Calculated properties

* Sc₂InGaO₆ (space group R3, No. 146): r²SCAN+rVV10 mean electron mass 0.43 electron masses
* SnGe₂SiO₈ (space group C2/m, No. 12), +3% (001) biaxial strain, out-of-plane dimension fixed: MACE-MPA-0 (machine-learned potential) energy relative to the unstrained cell 27.91 meV/atom, mean in-plane stress, positive in tension 14.06 GPa
* K₂CdH₂Br₂ (space group P4/mmm, No. 123): PBE+D3 mean electron mass 0.48 electron masses
* ZrPCl (space group P3m1), -2.4% biaxial strain in the (0001) plane: DFT (LDA) (remark: without LO-TO splitting) top optical phonon 377 cm⁻¹
* TaNb (space group Pm-3m, No. 221), P = 4 GPa: PET-OMat-S (machine-learned potential) bulk modulus 193 GPa
* B2 CsBr, (110) biaxial strain, ε = +1.2%: GW (G0W0 from PBE) calculated smallest direct gap 6.841 eV [experimental value: unstrained CsBr (CsCl type, Pm-3m): band gap = 7.3 eV (mostly low-temperature values)]
* WS₂ (space group P6₃/mmc, No. 194): MS2 calculated smallest direct gap 1.888 eV [experimental value: smallest direct gap = 1.97 eV (roughly, as the A exciton's energy, at an unstated temperature, by spectroscopic ellipsometry, on exfoliated multilayer flakes)]
* Hf2Si2PCl (space group P4mm): WC calculated band gap 0.00 eV
* Li₈PbO₆ (space group R-3, No. 148): HSE06@PBE calculated smallest direct gap 4.209 eV
* TiNb₂Mo₃N₆ (space group P3m1, No. 156): PET-OMAD-S (machine-learned potential) shear modulus (Hill average) 192.2 GPa, Young's modulus (Hill average) 480.9 GPa, elastic constant C11 505.6 GPa, elastic constant C12 196.8 GPa, elastic constant C13 208.3 GPa, elastic constant C33 688.7 GPa
* In5GaN6 (space group Cm), -1.6% uniaxial strain along [001]: DFT-PBEsol calculated smallest direct gap 0.163 eV
* Zr3Au4 (space group R-3): DFT-PBEsol energy of formation -0.55 eV per atom
* beta-PbO₂: MACE-MPA-0 (machine-learned potential) volume 14.9 Å³ per atom [experimental value: volume = 13.88 Å³/atom (diffraction)]
* BaSrTi₂O₆ (space group P4mm, No. 99), +2.4% axial strain along [100] at fixed cross-section: r²SCAN+D3(BJ) energy relative to the unstrained cell 6.750 meV/atom, uniaxial stress, positive in tension 7.032 GPa
* GeSi₅ (space group Pmma, No. 51), -2.4% axial strain along [010] at fixed cross-section: GLLB-SC hole mass (harmonic mean over directions) 0.221 m_e
* CsRbGe₂Br₆ (space group Pm, No. 6): r²SCAN+D3(BJ) mean electron mass 0.63 electron masses
* WMoTe4 (space group P-3m1), +2% uniaxial strain along [0001]: rev-vdW-DF2 lattice constant a 3.531 Å, lattice constant c 28.74 Å, density 8.459 g/cm³, mean distance to the nearest neighbour 2.735 Å, shortest distance from Te to its first shell of neighbours 2.733 Å, longest distance from Te to its first shell of neighbours 2.738 Å
* wurtzite InP (space group P6₃mc, No. 186): GLLB-SC hole mass (harmonic mean over directions) 0.226 m_e [experimental value: InP (P63mc): hole mass = 0.81 m_e (nanostructure, along c, magneto-photoluminescence up to 29 T)]
* AgIn (space group P4/mmm): DFT-PBEsol lowest optical phonon at the zone centre (negative if imaginary) 77.14 cm⁻¹
* ZrMoN2 (space group P-3m1), +2% uniaxial strain along [1-100]: DFT (LDA) density of states within about 0.2 eV of the Fermi level 0.335 states/eV per atom, mean Fermi velocity 3.421 10⁵ m/s, energy relative to the unstrained cell 5.254 meV/atom, uniaxial stress, positive in tension 7.869 GPa
* BeSO4 (space group I-4): DFT (r2SCAN) volume 11.6 Å³ per atom [experimental value: volume = 11.59 Å³/atom (diffraction)]
* Pb₂TiSnO₆ (space group Pmm2, No. 25): DFT-PBEsol energy of formation -1.90 eV per atom
* Sc₄InN₅ (space group Immm, No. 71), (010) biaxial strain, ε = +1.6%: DFT-PBE volume 12.1 Å³ per atom
* CaPbHfTiO₆ (space group Pm, No. 6), P = 6 GPa: WC (remark: doubtful: the cells may differ in a second way, such as a distortion that only some of them made, so their differences needn't come from the stated change) mean electron mass 0.95 electron masses